Simulation summary

At the DFT-PBE level, cubic perovskite strontium ferrate(IV) [Pm-3m] shows an average DOS within approximately ±0.4 eV of the Fermi level of 0.247 states/eV per atom, a spin polarisation near the Fermi level of -29.00 % and a largest local spin magnetic moment μ_spin of 2.912 μ_B. In experiments on it, the ordered moment is 2.96 μB (for Fe, at 2 K, by neutron diffraction, on a single crystal).
At the PET-OMat-S (machine-learned potential) level, Ag2 Br3 Li1 [Cmmm] shows a lowest optical phonon frequency at Γ (imaginary shown as negative) of -36.83 cm-1.
At the TPSS level, O6 Ru1 Sn1 Sr2 [I4/m] (remark: not the ground state) shows an average DOS within approximately ±0.4 eV of the Fermi level of 0.299 states/eV per atom, a spin polarisation near the Fermi level of -89.88 % and a largest local spin magnetic moment μ_spin of 1.431 μ_B.
According to HSE06@PBE, a 2D sheet of rhombohedral dibismuth triselenide [R-3m] (2 layers) has a theoretical E_gap of 1.0 eV. Measurements on Bi2Se3 (tetradymite-type, 2 quintuple layers, R-3m) find an optical gap of 0.8 eV (few layers, film, 2 layers, optical absorption).
According to DFT-PBE, a neutral Cl vacancy (13-fold site) in Ba3CaF4Cl4 [I4mm] (24-atom cell) has a theoretical largest energy gap near the Fermi level of 4.171 eV and a theoretical E_gap (HOMO-LUMO) of 0.389 eV.
According to PBE0@PBE, a (110) surface slab of cadmium diarsenate (about 11 Å thick, with Se for the outermost O) has a theoretical E_gap of 3.6 eV.
According to DFT-PBEsol, vanadium(IV) oxide(R) has an average DOS within approximately ±0.2 eV of the Fermi level of 0.478 states/eV per atom, a spin polarisation near the Fermi level of 91.89 % and a largest local spin magnetic moment μ_spin of 0.814 μ_B.
According to DFT-PBE, the (001) surface of Sc2TaNbO8 [Immm] (3.4 Å film) (remark: doubtful: it includes the strain energy of another functional's geometry) has a surface energy of 0.9 J/m².
According to DFT-PBE, a (110) slab of Mo1 N1 Ti1 [I4_1md] (5.9 Å film) has a theoretical E_gap of 0.0 eV.
According to B3LYP+D3(BJ), a neutral vacant O site (next to 6 Mg) in Mg2 O3 Zn1 [P-3m1] (24-atom cell) has a theoretical largest energy gap near the Fermi level of 2.544 eV and a theoretical E_gap (HOMO-LUMO) of 2.544 eV.
At the PW91 level, a substitutional Sb impurity at the Te site (site 5 of 5) in Hg4 Te5 Zn1 [Cm] (1 in 15) (remark: doubtful: it includes the strain energy of another functional's geometry) shows a ΔE_sub of 0.7 eV.
At the DFT (LDA) level, Pt2 Si2 Th1 [P4/nmm] (remark: doubtful: it includes the strain energy of another functional's geometry) shows a formation energy per atom of -1.2 eV per atom.
According to DFT-r2SCAN, the (001) surface of ScNbO4 [I41/a] (5.3 Å film) has an ionization potential of 7.4 eV.
According to MACE-MPA-0 (machine-learned potential), NaKH2 [P4/mmm] has an atomic volume of 19 Å3/atom.
At the DFT-r2SCAN level, zinc-blende SiGe [F-43m] shows a theoretical E_gap of 0.8 eV. Experiment gives Si0.5Ge0.5 (alloy, amorphous) an optical gap of 1.43 eV (film, hydrogenated a-Si,Ge:H, about 50 at.% Ge, magnetron sputtered, Tauc plot).
At the DFT-r2SCAN level, a neutral vacant Ni site in As1 Ni1 P1 [Pca2_1] (24-atom cell) shows an average DOS within approximately ±0.4 eV of the Fermi level of 0.322 states/eV per atom.
At the DFT-PBE level, a (110) surface slab of elemental potassium (about 11 Å thick, with Cs for the outermost K) shows an average DOS within approximately ±0.2 eV of the Fermi level of 1.152 states/eV per atom.
At the HSE06@PBE level, a (010) slab of Ge1 N2 O1 Si1 [Cc] (5.7 Å film) shows a theoretical Eg (direct) of 3.343 eV.
According to DFT-PBE, NiZnSe2 [R-3m] has a theoretical E_gap of 0.0 eV.
According to DFT-r2SCAN, C1 N2 Nb2 Zr1 [C2/m] has an average DOS within approximately ±0.4 eV of the Fermi level of 0.353 states/eV per atom.
According to DFT-PBEsol, a (11-20) slab of Co3 Ge2 [P-6m2] (3.9 Å film) has an average DOS within approximately ±0.2 eV of the Fermi level of 1.211 states/eV per atom, a spin polarisation near the Fermi level of -41.33 % and a largest local spin magnetic moment μ_spin of 0.914 μ_B.
At the DFT-PBEsol level, a (10-10) surface slab of zirconium monosulfide (about 12 Å thick, with N for the outermost S) shows an average nearest-neighbor distance of 2.468 Å, a thickness excluding van der Waals radii of 9.545 Å and a first-neighbor distance from a substitutional site to the film's host atoms of 2.245 Å.
According to DFT-PBE, a substitutional In impurity at the Ga site in Al1 Ga1 [Aem2] (1 in 16) has a ΔE_sub of 0.3 eV.
At the HSE06@PBE level, pyrite-type ruthenium diselenide shows a theoretical Eg (direct) of 1.109 eV.